Computed values

rigid-ion Morse (force field) run on trigonal SnSiO4 in P321, trigonal finished: volume = 20.2 A^3/atom
DFT-PBE run on monoclinic Sn2Zn3Pt3 in Pm, monoclinic finished: volume = 19.0 A^3/atom
DFT-PBE run on monoclinic GeSi4 in Cm, monoclinic, (100) plane strained biaxially by -0.5% finished: volume = 21.0 A^3/atom
DFT-PBEsol run on tetragonal HfLa2BaO6 in P4/mmm, tetragonal finished: volume = 16.8 A^3/atom
DFT-PBEsol run on monoclinic HZO in Pc, monoclinic, uniaxially strained by +1.5% along [001] finished: volume = 11.6 A^3/atom
MACE-MPA-0 (machine-learned potential) run on cubic boron nitride in F-43m, cubic, (001) plane strained biaxially by -2% finished: volume = 5.8 A^3/atom [experiment: unstrained BN (F-43m): volume 5.91 Å³/atom (diffraction)]
PET-OMAD-S (machine-learned potential) run on tetragonal scandium thiophosphate in I-4, tetragonal (remark: doubtful: it relaxed to a cell whose proportions differ from the given one's by over 8%) finished: volume = 22.1 A^3/atom
SevenNet-0 (machine-learned potential) run on Pb2NbSnO6 in I4mm (remark: doubtful: it relaxed to a cell whose proportions differ from the given one's by over 8%) finished: volume = 16.4 A^3/atom
DFT-PBEsol run on orthorhombic NbInS4 in Cmmm, orthorhombic finished: volume = 22.1 A^3/atom
PET-OMat-S (machine-learned potential) run on hexagonal Fe3GeS4O in P-6m2, hexagonal finished: volume = 18.6 A^3/atom
DFT-PBE run on cubic In3AlP4 in P-43m, cubic finished: volume = 24.9 A^3/atom
DFT-PBE run on TaW5 in Cmmm, at 3 GPa finished: volume = 16.3 A^3/atom
MACE-MPA-0 (machine-learned potential) run on tetragonal silicon dioxide in I4/mmm, tetragonal finished: volume = 17.8 A^3/atom [experiment: SiO2 (P3121): volume 12.58 Å³/atom (diffraction)]
PBE+U run on orthorhombic Mn2CaSr2O7 in Cmcm, orthorhombic finished: volume = 12.2 A^3/atom
DFT (r2SCAN) run on NiWO4 in P2/c, spins alternating (001) planes finished: volume = 10.6 A^3/atom [experiment: NiWO4 (P2/c): volume 10.65 Å³/atom (diffraction)]
DFT (LDA) run on W3MoSe3Te5 in Pm finished: volume = 23.0 A^3/atom
PET-OMAD-S (machine-learned potential) run on Ag2H in P-3m1 finished: volume = 12.0 A^3/atom
DFT-PBE run on tetragonal Zn2AgCo in P4/mmm, tetragonal, (001) plane strained biaxially by -0.5% finished: volume = 14.0 A^3/atom
PET-MAD-S 1.6 (machine-learned potential) run on trigonal AlGa3As2Sb2 in P3m1, trigonal finished: volume = 25.9 A^3/atom
SevenNet-l3i5 (machine-learned potential) run on trigonal PbAg2GeO4 in P-3m1, trigonal finished: volume = 15.6 A^3/atom
GFN1-xTB (tight binding) run on 4H-germanium in P6_3/mmc, hexagonal, (0001) plane strained biaxially by +1.2% finished: volume = 24.8 A^3/atom [experiment: unstrained Ge (Fd-3m): volume 22.64 Å³/atom (298 K, diffraction)]
DFT (LDA) run on trigonal Sc2Ge2Te5 in P-3m1, trigonal finished: volume = 26.8 A^3/atom
DFT (r2SCAN) run on B1 gallium(III) nitride finished: volume = 9.4 A^3/atom [experiment: GaN (P63mc): volume 11.52 Å³/atom (diffraction)]
DFT-PBEsol run on hexagonal AlCd2Ca2As in P-6, hexagonal, (0001) plane strained biaxially by -1% finished: volume = 22.8 A^3/atom
DFT-PBEsol run on BiBa2NbO6 in P4/mmm finished: volume = 15.6 A^3/atom
PET-OMAD-S (machine-learned potential) run on YGa2N3 in Cm, at 5 GPa finished: volume = 12.9 A^3/atom
DFT-PBEsol run on monoclinic PtSTe in Cm, monoclinic finished: volume = 21.6 A^3/atom
DFT (r2SCAN) run on TiZr2Ta5Si4 in Cmm2, -1% uniaxial strain along [010] finished: volume = 16.6 A^3/atom
DFT-PBEsol run on hexagonal Ga2La in P6/mmm, hexagonal, (0001) plane strained biaxially by +1% finished: volume = 23.5 A^3/atom [experiment: unstrained Ga2La (P6/mmm): volume 23.79 Å³/atom (diffraction)]
rev-vdW-DF2 run on trigonal SnTiS3Se in P3m1, trigonal finished: volume = 21.0 A^3/atom
rev-vdW-DF2 run on tetragonal Pb2CdMgO4 in P4mm, tetragonal finished: volume = 16.4 A^3/atom
PET-MAD-S 1.6 (machine-learned potential) run on trigonal Ga2InAs2Sb in P3m1, trigonal finished: volume = 26.7 A^3/atom